CsCl-type LaHg in Pm-3m, -1.5% biaxial strain in the (001) plane
functional: r2SCAN
mass per unit volume: 9.576 g cm⁻³
average nearest-neighbour interatomic distance: 3.370 angstrom
shortest La–X distance (X in the first shell): 3.370 angstrom
longest La–neighbour distance in the first coordination sphere: 3.370 angstrom
relative change in the (001) interplanar spacing: 2.183 %

Na<sub>2</sub>Si<sub>2</sub>O<sub>5</sub> in Ccc2, #37, +1% equibiaxial strain in (001), other strain components zero
functional: r2SCAN
computed E<sub>g</sub> (direct): 5.095 eV

Ti<sub>4</sub>ZrHfN<sub>6</sub> in C2/m, #12, uniaxial strain ε = +0.8% along [001]
functional: SevenNet-0 (machine-learned potential)
E<sub>strained</sub> − E<sub>unstrained</sub>: 0.495 meV atom⁻¹
uniaxial stress (tension positive): 1.892 GPa

Ti<sub>2</sub>BaSb<sub>2</sub>S in P4/mmm, #123, uniaxial strain ε = +0.8% along [001]
functional: PBEsol
volume per atom: 23.8 Å³/atom

SnPbS<sub>3</sub> in R3m, #160, under biaxial strain of +2.4% in the (0001) plane
functional: rev-vdW-DF2
computed E<sub>g</sub>: 0.00 eV
lab value: unstrained SnPbS3 (orthorhombic, Pnma): band gap 1.05 eV

ScYLa<sub>2</sub>O<sub>6</sub> in Amm2, #38, at 5 gigapascals
functional: PBEsol
remark: doubtful
hole effective mass (harmonic mean over directions): 1.193 m_0

NbTiS4 in P-6m2, +1.12% shear strain between [11-20] and [1-100]
functional: LDA
density of states within about 0.2 eV of the Fermi energy: 0.535 states/eV per atom
E<sub>strained</sub> − E<sub>unstrained</sub>: 0.444 meV atom⁻¹
shear stress: 0.698 GPa

YNbO4 in P2/c, +2.4% biaxial strain in the (001) plane
functional: PBEsol
volume per atom: 12.4 Å³/atom
lab value: unstrained YNbO4 (C2/c): volume 12.22 Å³/atom (diffraction)

GaSe, sheet, +0.8% uniaxial strain along a shortest lattice vector
functional: PBEsol
E<sub>vac</sub> − E<sub>VBM</sub>: 5.86 eV

CuPt-ordered In<sub>0.5</sub>Ga<sub>0.5</sub>Sb
functional: PBE
a-axis lattice constant: 4.546 angstrom
unit cell dimension c: 22.31 angstrom
mass per unit volume: 5.341 g cm⁻³
average nearest-neighbour interatomic distance: 2.741 angstrom
shortest Sb–X distance (X in the first shell): 2.692 angstrom
longest Sb–neighbour distance in the first coordination sphere: 2.867 angstrom

Sn<sub>3</sub>Ag<sub>12</sub>Sb in Pmm2, #25
functional: PW91
density of states within about 0.4 eV of the Fermi energy: 0.251 states/eV per atom

VHfO<sub>4</sub> in I-4m2, #119
functional: LAK
density of states within about 0.2 eV of the Fermi energy: 0.612 states/eV per atom
electron spin polarization in an energy window around E<sub>F</sub>: 100 %
max. atomic spin moment m<sub>s</sub>: 1.100 μ_B

SnZrPb<sub>2</sub>O<sub>6</sub> in P4mm, #99
functional: PBE
volume per atom: 14.6 Å³/atom

ordered In<sub>0.5</sub>Ga<sub>0.5</sub>P in P3m1, #156
functional: PBEsol
remark: without LO-TO splitting
highest phonon wavenumber at q = 0 (without LO–TO splitting): 353 1/cm
lab value: In0.5Ga0.5P (alloy, F-43m): highest zone-centre phonon 372 cm⁻¹ (infrared transmission)

Nd3PrFe8P8 in P4/mmm
functional: PBE
ΔE<sub>f</sub>: -0.98 eV per atom

Ba2TiPbO6 in Fm-3m
functional: PBE
remark: doubtful
hole effective mass (harmonic mean over directions): 1.152 m_0

Cs2ClBr in P4mm
functional: AM05
m<sub>e</sub>*: 0.34 m_0

Ge<sub>4</sub>C in I-4m2, #119
functional: PBE
mass per unit volume: 5.398 g cm⁻³
average nearest-neighbour interatomic distance: 2.271 angstrom
a-axis lattice constant: 3.742 angstrom
unit cell dimension c: 26.58 angstrom
avg. NN distance at the C site (4 neighbors): 2.139 angstrom

Zr<sub>2</sub>CN in R-3m, #166, uniaxial strain ε = -1.5% along [11-20]
functional: PET-OMAD-S (machine-learned potential)
volume per atom: 12.2 Å³/atom

MoSTe in P6<sub>3</sub>mc, #186
functional: r2SCAN+D3(BJ)
computed E<sub>g</sub> (direct): 1.474 eV

PbSnPAs in R3m
functional: PBE+D3(BJ)
remark: without LO-TO splitting
highest phonon wavenumber at q = 0 (without LO–TO splitting): 359 1/cm

ordered Hf<sub>0.5</sub>Zr<sub>0.5</sub>O<sub>2</sub> in P-4m2, #115
functional: PBE
volume per atom: 11.4 Å³/atom

AlCaLiF<sub>6</sub> in P-31m, #162
functional: PBEsol
computed E<sub>g</sub>: 2.59 eV
lab value: AlCaLiF6 (Li2ZrF6 type, P-31c): band gap 12.65 eV

NbTi<sub>3</sub>B<sub>4</sub> in Pm, #6
functional: MACE-MPA-0 (machine-learned potential)
bulk modulus B<sub>0</sub>: 228 GPa

epsilon-Fe
functional: LDA
density of states within about 0.2 eV of the Fermi energy: 1.157 states/eV per atom
mean Fermi velocity ⟨v<sub>F</sub>⟩: 3.919 10⁵ m/s
shear modulus (VRH average): 211.3 GPa
modulus of elasticity (Hill average): 527.6 GPa
lab value: Fe (Im-3m): shear modulus 81.6 GPa (293 K); Fe (bcc, Im-3m): Young's modulus 211 GPa

ordered W<sub>0.5</sub>Mo<sub>0.5</sub>Te<sub>2</sub>, sheet, both in-plane lattice constants changed by +1.6%
functional: RPBE
hole effective mass (harmonic mean over directions): 0.479 m_0

Mo<sub>3</sub>TaS<sub>8</sub> in Imm2, #44, uniaxial strain ε = +0.5% along [010]
functional: GFN1-xTB (tight binding)
density of states within about 0.4 eV of the Fermi energy: 0.320 states/eV per atom

Al<sub>8</sub>CuRuIr<sub>2</sub> in Cmmm, #65
functional: SevenNet-0 (machine-learned potential)
ΔE<sub>f</sub>: -0.57 eV per atom

TaZrN2 in P-6m2
functional: PBEsol
elastic modulus C<sub>33</sub>: 591.5 GPa
elastic modulus C<sub>44</sub>: 148.0 GPa
Drude plasma energy ħω_p averaged over directions: 4.493 eV
in-plane Drude plasma frequency: 3.656 eV
bare c-axis plasma frequency ω<sub>p</sub>,c: 5.816 eV
orientation-averaged ρλ product: 12.52 10⁻¹⁶ Ω m²

SnSi<sub>5</sub> in P3m1, #156, in the unit cell of GeSi<sub>5</sub>
functional: PBEsol
density of states within about 0.2 eV of the Fermi energy: 0.122 states/eV per atom
shear modulus (VRH average): 41.78 GPa
modulus of elasticity (Hill average): 111.2 GPa
elastic modulus C<sub>11</sub>: 164.7 GPa
elastic modulus C<sub>12</sub>: 90.95 GPa
elastic modulus C<sub>13</sub>: 69.31 GPa

AlGa<sub>2</sub>ScN<sub>4</sub> in P-42m, #111, at 8 gigapascals
functional: HSE06
computed E<sub>g</sub> (direct): 4.534 eV

Na13LiMn2O9 in P3
functional: PBE+U
max. atomic spin moment m<sub>s</sub>: 4.510 μ_B